{"compound": "K2NaGeF8", "space_group": "P-1, No. 2", "method": "r²SCAN", "K 3p orbital occupancy per atom": 6.0, "centroid of the occupied K 3p PDOS (E_VBM = 0) [eV]": -9.28, "Ge 4s orbital occupancy per atom": 0.5, "centroid of the occupied Ge 4s PDOS (E_VBM = 0) [eV]": -6.23, "Ge 4p orbital occupancy per atom": 0.7, "centroid of the occupied Ge 4p PDOS (E_VBM = 0) [eV]": -3.51}
{"compound": "YPt2Au3", "space_group": "Imm2, No. 44", "method": "r²SCAN", "average volume per atom [Å3/atom]": 18.6}
{"compound": "Hf2MoCo", "space_group": "P4/mmm, No. 123", "method": "r²SCAN", "unsigned on-site spin magnetic moment (Co, w/ SOC) [Bohr magnetons]": 1.27}
{"compound": "Ba4CaMg", "space_group": "P4/mmm, No. 123", "method": "r²SCAN", "log-log slope of magnetic moment versus volume": 0.13, "inverse volume compressibility [GPa]": 10.9}
{"compound": "Ba7Au2In2", "space_group": "Cmmm, No. 65", "method": "r²SCAN", "volume magnetization μ0M [T]": 0.010, "spin polarization at EF [%]": -5}
{"compound": "Rb2CoTiS4", "space_group": "Fddd, No. 70", "method": "r2SCAN+rVV10", "net magnetization [μB/atom]": 0.00}
{"compound": "Ba2In6Ge3", "space_group": "P-62m, No. 189", "method": "r²SCAN", "mean atoms-in-molecules (AIM) basin volume for Ba [Å^3]": 29.1, "mean atoms-in-molecules (AIM) basin volume for In [Å^3]": 27.5, "mean atoms-in-molecules (AIM) basin volume for Ge [Å^3]": 29.6}
{"compound": "MgNi2Cu", "space_group": "I4/mmm, No. 139", "method": "r²SCAN", "average volume per atom [Å3/atom]": 12.0}
{"compound": "dititanium nitride", "space_group": "P-31m, No. 162", "experiment": "Ti2N (I41/amd): volume 12.58 Å³/atom (diffraction)", "method": "r²SCAN", "average volume per atom [Å3/atom]": 12.2}
{"compound": "Hf2PtAl3", "space_group": "P6_3/mmc, No. 194", "method": "r²SCAN", "minimum Al–Al interatomic distance [Å]": 2.59, "nearest-neighbour Pt–Al distance [Å]": 2.60, "minimum Hf–Hf interatomic distance [Å]": 3.04}
{"compound": "Ti2NbGa", "space_group": "Cmcm, No. 63", "method": "r²SCAN", "interband ε2 at 0.5 eV": 96, "interband ε2 at 0.75 eV": 66, "interband ε2 at 1 eV": 39, "interband ε2 at 1.25 eV": 29, "interband ε2 at 1.5 eV": 27, "interband ε2 at 2 eV": 23}
{"compound": "KCa7Si3O12F3", "space_group": "P31c, No. 159", "method": "r²SCAN", "r2SCAN band gap without spin-orbit coupling [eV]": 5.52}
{"compound": "Sc3Ga2Al", "space_group": "Cmmm, No. 65", "method": "r²SCAN", "σ_abs/V for a small spherical nanoparticle in water at λ = 400–700 nm [μm²/μm³]": 13, "σ_abs/V for a small spherical nanoparticle in water at λ = 700–1350 nm [μm²/μm³]": 3.1}
{"compound": "CoRuRh6", "space_group": "P4/mmm, No. 123", "method": "r²SCAN", "net magnetization [μB/atom]": 0.00}
{"compound": "Cr4ZnGaN2", "space_group": "P-6m2", "method": "r²SCAN", "formation energy [eV per atom]": -0.42}
{"compound": "TiPdBi", "space_group": "I4/mmm, No. 139", "method": "r²SCAN", "formation energy [eV per atom]": -0.40}
{"compound": "LaIrSi", "space_group": "P4/nmm", "method": "r2SCAN shifted to the HSE06 gap", "refractive index perpendicular to the c axis at 589 nm": 3.42, "refractive index n in the crystallographic c direction at λ = 589 nm": 2.64}
{"compound": "La2PdZn3", "space_group": "Pmm2", "method": "r²SCAN", "average volume per atom [Å3/atom]": 22.7}
{"compound": "BaRu2Xe5F22", "space_group": "Fmmm, No. 69", "method": "r²SCAN", "average volume per atom [Å3/atom]": 19.0}
{"compound": "Rb2Cd5As4", "space_group": "Cmcm, No. 63", "method": "r2SCAN+rVV10", "elastic constant C44 [GPa]": 14.0, "elastic constant C55 [GPa]": 10.0, "elastic constant C66 [GPa]": 17.8}
{"compound": "KPt2Se3", "space_group": "R-3m, No. 166", "method": "r2SCAN+rVV10 shifted to the HSE06 gap", "refractive index perpendicular to the c axis at 589 nm": 4.41, "refractive index n in the crystallographic c direction at λ = 589 nm": 2.64}
{"compound": "SrMg9Ag3", "space_group": "C2/m, No. 12", "method": "r²SCAN", "avg. Bader charge (Sr) [e]": 1.26, "avg. Bader charge (Mg) [e]": 0.91, "avg. Bader charge (Ag) [e]": -3.16}
{"compound": "CuGaI2Br2", "space_group": "P1", "method": "HSE", "calculated Eg^dir [eV]": 3.15, "calculated electronic band gap Eg with SOC included [eV]": 2.98, "calculated min. direct gap (incl. SOC) [eV]": 2.98}
{"compound": "LaUO2I2", "space_group": "P4mm, No. 99", "method": "r2SCAN+rVV10", "ab-plane effective electron mass [m_e]": 0.73, "c-axis electron effective mass [m_e]": 23}
{"compound": "Ca3Mg", "space_group": "P6_3/mmc, No. 194", "method": "r²SCAN", "bulk resistivity times mean free path along the axis where the product is largest [×10⁻¹⁶ Ω m²]": 20.8, "charge-current spin polarization Pj [%]": 17}
{"compound": "Ca8MgPd2", "space_group": "C2/m, No. 12", "method": "r²SCAN", "formation energy [eV per atom]": -0.28}
{"compound": "Y2TiRh4As3", "space_group": "P-4m2", "method": "r²SCAN", "mean atoms-in-molecules (AIM) basin volume for Y [Å^3]": 15.1, "mean atoms-in-molecules (AIM) basin volume for Ti [Å^3]": 10.8, "mean atoms-in-molecules (AIM) basin volume for Rh [Å^3]": 19.6, "mean atoms-in-molecules (AIM) basin volume for As [Å^3]": 18.5}
{"compound": "SrRh2IrGa4", "space_group": "R-3m, No. 166", "method": "r²SCAN", "plasma frequency [eV]": 3.91, "rms Fermi velocity ⟨v_F²⟩^(1/2) [×10⁵ m/s]": 5.01, "interconnect figure of merit ρλ [×10⁻¹⁶ Ω m²]": 18.5, "ωp,min [eV]": 1.35, "plasma frequency along the direction where it is highest [eV]": 4.70, "ρ0λ along the best axis [×10⁻¹⁶ Ω m²]": 13.1}
{"compound": "NbMoPd4", "space_group": "Pmmm, No. 47", "method": "r²SCAN", "modulus of rigidity [GPa]": 93.4, "elastic modulus [GPa]": 246, "Poisson's ratio ν": 0.32, "calculated density [g cm⁻³]": 11.2, "inverse volume compressibility [GPa]": 226, "universal elastic anisotropy index": 0.88}
{"compound": "V2Te", "space_group": "P4/nmm", "method": "HSE", "calculated E_gap [eV]": 0.00}
{"compound": "Sc2WO6", "space_group": "P4_2/mnm, No. 136", "method": "r²SCAN", "effective mass of holes in the a–b plane [m_e]": 2.0, "hole eff. mass (c direction) [m_e]": 2.4}
{"compound": "Ta5AlB2", "space_group": "I4/mcm, No. 140", "method": "r²SCAN", "L* (CIELAB colour)": 75, "CIE 1976 a* coordinate": 1, "CIELAB yellow-blue coordinate b*": 3, "CIELAB chroma C*": 3}